Calculated properties

| Compound | Space group | Functional | B_Reuss at 300 K at the r2SCAN+U level [GPa] | expt. |
|---|---|---|---|---|
| NiSnF6 | R-3 | r²SCAN+U, Reuss's bound at 300 K | 20.0 | - |
| ilmenite sodium bismuthate | - | r²SCAN+U, Reuss's bound at 300 K | 54.3 | - |
| MgVO3 | Cmcm | r²SCAN+U, Reuss's bound at 300 K | 116.5 | - |
| orthorhombic manganese orthovanadate | - | r²SCAN+U, Reuss's bound at 300 K | 108.7 | bulk modulus 116 GPa (high-pressure XRD to 12 GPa) |